Computed values

Calculations on a (100) film of TaW (about 8 Å thick, with Nb for the outermost Ta) with PBEsol yield a work function of 3.3 eV. Calculations on thortveitite-type indium germanate with SevenNet-l3i5+D3(BJ) (machine-learned potential) yield a volume of 13 Å³ per atom. Experimentally, it has a volume of 12.54 Å³/atom (diffraction). With PET-OMAD-S (machine-learned potential), we obtain for trigonal Ga3AlAs3Sb(11-20) [#156] (4.1 Å film) a surface energy of 0.5 J/m². With PBEsol, we obtain for the (001) surface of Pd4Se [P-421c] (8.5 Å film) a density of states within about 0.2 eV of the Fermi level of 0.734 states/eV per atom.